Task: estimate the DFT (r2SCAN) result for trigonal Ga1 In2 Se1 Te2 (space group P$\bar{3}$m1, no. 164).
Answer: resistivity from phonons at 300 K (in the basal plane) 37.08 μΩ cm, resistivity from phonons at 300 K (along c) 42.58 μΩ cm, electron-phonon coupling constant λ 1.016 and electrons' mean free path at 300 K 3.628 nm

Q: What does DFT (r2SCAN) give for BaPdAlSi2 (space group I-4m2, #119)?
A: The resistivity from phonons at 300 K (in the basal plane) is 29.73 μΩ cm, the resistivity from phonons at 300 K (along c) is 57.39 μΩ cm, the electron-phonon coupling constant λ is 0.507 and the electrons' mean free path at 300 K is 6.428 nm.

Q: What does DFT (r2SCAN) give for tetragonal intermetallic WRuNi$_{2}$ (space group P4/mmm, no. 123)?
A: The resistivity from phonons at 300 K (in the basal plane) is 20.62 μΩ cm, the resistivity from phonons at 300 K (along c) is 18.57 μΩ cm, the electron-phonon coupling constant λ is 0.333 and the electrons' mean free path at 300 K is 7.647 nm.

Task: estimate the DFT (PBEsol) result for tetragonal intermetallic SrCd$_{2}$Ga$_{2}$ (space group I4/mmm, no. 139).
Answer: resistivity from phonons at 300 K (in the basal plane) 14.14 μΩ cm, resistivity from phonons at 300 K (along c) 8.090 μΩ cm, electron-phonon coupling constant λ 0.330 and electrons' mean free path at 300 K 12.94 nm

Q: What does DFT (PBEsol) give for hexagonal Mo$_{2}$SnC (molybdenum tin carbide) (space group P$\bar{6}$m2, no. 187) (in the Mo$_{2}$GaC lattice)?
A: The resistivity from phonons at 300 K (in the basal plane) is 22.41 μΩ cm, the resistivity from phonons at 300 K (along c) is 34.59 μΩ cm, the electron-phonon coupling constant λ is 0.878 and the electrons' mean free path at 300 K is 3.048 nm.

Task: estimate the DFT (r2SCAN) result for LaNi2As2 (space group P-3m1).
Answer: resistivity from phonons at 300 K (in the basal plane) 24.16 μΩ cm, resistivity from phonons at 300 K (along c) 28.87 μΩ cm, electron-phonon coupling constant λ 0.357 and electrons' mean free path at 300 K 6.387 nm

Task: estimate the DFT (r2SCAN) result for hexagonal intermetallic Ag$_{3}$In (space group P6$_{3}$/mmc, no. 194).
Answer: resistivity from phonons at 300 K (in the basal plane) 6.855 μΩ cm, resistivity from phonons at 300 K (along c) 5.473 μΩ cm, electron-phonon coupling constant λ 0.338 and electrons' mean free path at 300 K 16.39 nm

Q: What does DFT (r2SCAN) give for trigonal Lu$_{2}$AuCuGe$_{2}$ (lutetium gold copper germanide) (space group P3m1, no. 156) (in the Y$_{2}$AuCuGe$_{2}$ lattice) (remark: doubtful)?
A: The resistivity from phonons at 300 K (in the basal plane) is 74.04 μΩ cm, the resistivity from phonons at 300 K (along c) is 180.9 μΩ cm, the electron-phonon coupling constant λ is 0.304 and the electrons' mean free path at 300 K is 17.46 nm.

Task: estimate the DFT (r2SCAN) result for trigonal Al2 Ca1 Si1 Sn1 (space group P3m1, no. 156).
Answer: resistivity from phonons at 300 K (in the basal plane) 50.90 μΩ cm, resistivity from phonons at 300 K (along c) 207.0 μΩ cm, electron-phonon coupling constant λ 0.286 and electrons' mean free path at 300 K 8.597 nm

Task: estimate the DFT (r2SCAN) result for hexagonal HfZrNbN$_{3}$ (hafnium zirconium niobium nitride) (space group P6$_{3}$mc, no. 186).
Answer: resistivity from phonons at 300 K (in the basal plane) 45.29 μΩ cm, resistivity from phonons at 300 K (along c) 43.26 μΩ cm, electron-phonon coupling constant λ 0.357 and electrons' mean free path at 300 K 9.326 nm

Task: estimate the DFT (r2SCAN) result for hexagonal N2 Sb1 Sc4 Te1 (space group P$\bar{6}$m2, no. 187).
Answer: resistivity from phonons at 300 K (in the basal plane) 59.69 μΩ cm, electron-phonon coupling constant λ 1.272 and electrons' mean free path at 300 K 2.009 nm

Task: estimate the DFT (r2SCAN) result for rhombohedral intermetallic Ti$_{2}$HfMo$_{2}$ (space group R$\bar{3}$m, no. 166).
Answer: resistivity from phonons at 300 K (in the basal plane) 74.23 μΩ cm, resistivity from phonons at 300 K (along c) 40.06 μΩ cm, electron-phonon coupling constant λ 0.824 and electrons' mean free path at 300 K 2.318 nm

Task: estimate the DFT (r2SCAN) result for tetragonal SrCaSi$_{4}$ (strontium calcium silicide) (space group I$\bar{4}$m2, no. 119).
Answer: resistivity from phonons at 300 K (in the basal plane) 23.23 μΩ cm, resistivity from phonons at 300 K (along c) 46.55 μΩ cm, electron-phonon coupling constant λ 0.389 and electrons' mean free path at 300 K 8.695 nm

Q: What does DFT (r2SCAN) give for tetragonal intermetallic NbRu$_{3}$ (space group I4/mmm, no. 139)?
A: The resistivity from phonons at 300 K (in the basal plane) is 18.45 μΩ cm, the resistivity from phonons at 300 K (along c) is 16.14 μΩ cm, the electron-phonon coupling constant λ is 0.813 and the electrons' mean free path at 300 K is 3.719 nm.

Task: estimate the DFT (PBEsol) result for LaPtGe (space group P63/mmc) (remark: doubtful).
Answer: resistivity from phonons at 300 K (in the basal plane) 93.01 μΩ cm, resistivity from phonons at 300 K (along c) 140.9 μΩ cm, electron-phonon coupling constant λ 1.568 and electrons' mean free path at 300 K 1.302 nm
As measured, LaPtGe (tetragonal LaPtSi-type, ordered ternary variant of alpha-ThSi2, I41md) has an electron–phonon coupling constant of 0.67 (by McMillan's formula, specific heat and Tc).

Q: What does DFT (PBEsol) give for tetragonal intermetallic NbCu$_{2}$Ag (space group P4/mmm, no. 123) (remark: doubtful)?
A: The resistivity from phonons at 300 K (in the basal plane) is 17.53 μΩ cm, the resistivity from phonons at 300 K (along c) is 40.55 μΩ cm and the electron-phonon coupling constant λ is 0.645.

Task: estimate the DFT (r2SCAN) result for rhombohedral intermetallic SrAu$_{2}$In (space group R$\bar{3}$m, no. 166).
Answer: resistivity from phonons at 300 K (in the basal plane) 12.78 μΩ cm, resistivity from phonons at 300 K (along c) 46.08 μΩ cm, electron-phonon coupling constant λ 0.624 and electrons' mean free path at 300 K 7.215 nm

Task: estimate the DFT (r2SCAN) result for rhombohedral intermetallic BaPtZnIn (space group R3m, no. 160).
Answer: resistivity from phonons at 300 K (in the basal plane) 18.00 μΩ cm, resistivity from phonons at 300 K (along c) 73.04 μΩ cm, electron-phonon coupling constant λ 0.291 and electrons' mean free path at 300 K 12.10 nm

Task: estimate the DFT (PBEsol) result for Ti2InGa (space group P4/mmm).
Answer: resistivity from phonons at 300 K (in the basal plane) 13.42 μΩ cm, resistivity from phonons at 300 K (along c) 59.35 μΩ cm, electron-phonon coupling constant λ 0.261 and electrons' mean free path at 300 K 7.398 nm

Q: What does DFT (r2SCAN) give for tetragonal intermetallic Sc$_{2}$Rh$_{4}$ZnGa (space group P4/mmm, no. 123)?
A: The resistivity from phonons at 300 K (in the basal plane) is 9.519 μΩ cm, the resistivity from phonons at 300 K (along c) is 9.333 μΩ cm, the electron-phonon coupling constant λ is 0.159 and the electrons' mean free path at 300 K is 17.31 nm.

Q: What does DFT (PBEsol) give for WB4 (space group P63/mmc)?
A: The resistivity from phonons at 300 K (in the basal plane) is 29.22 μΩ cm, the resistivity from phonons at 300 K (along c) is 5.392 μΩ cm, the electron-phonon coupling constant λ is 0.201 and the electrons' mean free path at 300 K is 26.92 nm.

Task: estimate the DFT (PBEsol) result for hexagonal Cu$_{3}$Ge (tricopper germanide) (space group P6$_{3}$/mmc, no. 194).
Answer: resistivity from phonons at 300 K (in the basal plane) 7.937 μΩ cm, resistivity from phonons at 300 K (along c) 6.721 μΩ cm, electron-phonon coupling constant λ 0.292 and electrons' mean free path at 300 K 13.08 nm

Task: estimate the DFT (PBEsol) result for tetragonal MoNiGe$_{2}$ (molybdenum nickel germanide) (space group P4mm, no. 99) (in the MoNiCu$_{2}$ lattice).
Answer: resistivity from phonons at 300 K (in the basal plane) 13.89 μΩ cm, resistivity from phonons at 300 K (along c) 44.64 μΩ cm, electron-phonon coupling constant λ 0.581 and electrons' mean free path at 300 K 6.073 nm

Task: estimate the DFT (r2SCAN) result for hexagonal As1 C2 Hf4 Te1 (space group P$\bar{6}$m2, no. 187).
Answer: resistivity from phonons at 300 K (in the basal plane) 23.91 μΩ cm, resistivity from phonons at 300 K (along c) 90.68 μΩ cm, electron-phonon coupling constant λ 0.385 and electrons' mean free path at 300 K 7.300 nm